Calculated properties

DFT (PBEsol) run on Mg7S2Se2Te3 [C2/m] finished: ΔH_f = -1.1 eV per atom
r2SCAN+D4 run on Ba2OTe [P4/nmm] finished: ΔH_f = -2.5 eV per atom
DFT (r2SCAN) run on fluorite-type F2Sr, under +4.5% shear between [001] and [110] finished: average distance from each atom to its closest neighbor = 2.479 Å, shortest Sr–X distance (X in the first shell) = 2.479 Å, maximum first-shell Sr–neighbour separation r_max = 2.544 Å
DFT (PBEsol) run on LaNiO3 [Imma], under +0.75% shear between [010] and [001] finished: lowest q = 0 optical phonon frequency ν_opt (minus sign if imaginary) = 81.77 cm^-1
DFT (PBEsol) run on zinc-blende SiGe [F-43m], -1.2% biaxial strain in the (110) plane finished: average volume per atom = 21 Å^3/atom
DFT (r2SCAN) run on CuGaRh2 [Fm-3m] (remark: without LO-TO splitting) finished: highest-frequency Γ mode without LO–TO splitting = 233 cm^-1
DFT (PBEsol) run on hexagonal delafossite CuO2Sc, -3% uniaxial deformation along [1-100], cell otherwise fixed finished: total (electronic + ionic) dielectric constant = 13
DFT (LDA) run on CaSrMgMoO6 [F-43m] (remark: without LO-TO splitting) finished: highest-frequency Γ mode without LO–TO splitting = 884 cm^-1
HSE06+D3 run on Cl8Ge3Si [Pm] finished: highest zone-center phonon frequency of the computed cell = 603.2 cm^-1, excess enthalpy over a mechanical mixture of Pnma SiCl2 and Pnma GeCl2 = 1.382 meV/atom
DFT (PBEsol) run on O8ScSi2Ta [I-4m2] finished: elastic constant C13 = 152.4 GPa, elastic constant C33 = 491.7 GPa, elastic constant C44 = 109.4 GPa, Poisson's ratio ν_H in the Hill approximation = 0.294, v_L (polycrystal) = 8.293 km s⁻¹, S-wave velocity of the polycrystalline material = 4.477 km s⁻¹
r2SCAN+D3(BJ) run on Cu2O3Si [Cmc2_1], biaxially strained by -1.6% in the (100) plane finished: lowest q = 0 optical phonon frequency ν_opt (minus sign if imaginary) = 53.13 cm^-1
MS1 run on Rh3CuIn4 [P4/mmm] finished: theoretical band gap E_g = 0.0 eV
PET-MAD-S 1.6 (machine-learned potential) run on Cs2F6Pt [Fm-3m] finished: average volume per atom = 20 Å^3/atom
r2SCANh run on CdSnTe4Zn2 [I-4], uniaxial strain ∥ [001]: -1.5% finished: average volume per atom = 34 Å^3/atom
vdW-DF3-opt1 run on Kr [P6_3/mmc], pressure: 2 GPa finished: average volume per atom = 34 Å^3/atom
r2SCAN+D4+SOC run on Br4I2Rb2Se [C2/m] finished: hole effective mass (harmonic mean over directions) = 1.026 m_0
DFT (r2SCAN) run on Hg3STe2 [Cmc2_1] finished: unit-cell edge length a = 13.49 Å, b = 7.740 Å, unit-cell edge length c = 7.369 Å, mass density = 7.676 g/cm3, average distance from each atom to its closest neighbor = 2.664 Å
DFT (r2SCAN) run on AuAgCu [Imm2] finished: ΔH_f = 0.0 eV per atom
MACE-MPA-0 (machine-learned potential) run on MnSe4Zn3 [P-42m] finished: average volume per atom = 24 Å^3/atom
DFT (PBEsol) run on Ca3Hf2Sb6Zr [Cm] finished: average volume per atom = 27 Å^3/atom
r2SCAN+rVV10 run on SnO2 [Pbca], +1% biaxial strain in the (001) plane finished: average volume per atom = 11 Å^3/atom; vs experiment: unstrained SnO2 (P42/mnm): volume = 11.91 Å³/atom (diffraction)
DFT (PBEsol) run on F6KRu [R-3] (remark: doubtful) finished: average electron effective mass = 7.69 m_0
PET-OMat-S (machine-learned potential) run on Ge2Sn3 [Imm2], pressure: 0.5 GPa finished: average volume per atom = 31 Å^3/atom
DFT (r2SCAN) run on CdMgSSe2Zn [Cc], uniaxial strain ∥ [010]: -1.5% finished: unit-cell edge length a = 7.188 Å, b = 12.14 Å, unit-cell edge length c = 7.176 Å, mass density = 4.422 g/cm3, average distance from each atom to its closest neighbor = 2.427 Å, shortest Zn–X distance (X in the first shell) = 2.332 Å